First-principles data

1. GeSi₂N₄ [P2₁/m, no. 11], biaxially strained by -0.8% in the (001) plane: GGA-PBE length of lattice vector a 7.751 Å, b 2.970 Å, c-axis length 7.871 Å, ρ 3.885 g cm⁻³, average nearest-neighbour interatomic distance 1.759 Å, shortest Ge nearest-neighbour distance 1.834 Å
2. Al2NP [R3m], +1% uniaxial strain along [1-100]: GGA-PBEsol length of lattice vector a 3.468 Å, c-axis length 17.41 Å, ρ 2.737 g cm⁻³, average nearest-neighbour interatomic distance 2.027 Å, shortest N nearest-neighbour distance 1.901 Å, longest N bond length in the first coordination shell 2.073 Å
3. ZnS [P6₃mc, no. 186], -0.75% uniaxial deformation along [0001]: GGA-PBEsol length of lattice vector a 3.795 Å, c-axis length 49.14 Å, ρ 4.223 g cm⁻³, average nearest-neighbour interatomic distance 2.314 Å, shortest Zn nearest-neighbour distance 2.313 Å, longest Zn bond length in the first coordination shell 2.320 Å; vs experiment: unstrained ZnS (16-layer polytype, P63mc): a = 3.82, c = 50.08 Å (diffraction); unstrained ZnS (α, wurtzite, P63mc): density = 4.08 g/cm³
4. MoZr₂HfO₈ [P4̄m2, no. 115]: GGA-PBE length of lattice vector a 3.582 Å, c-axis length 10.28 Å, ρ 7.364 g cm⁻³, average nearest-neighbour interatomic distance 2.095 Å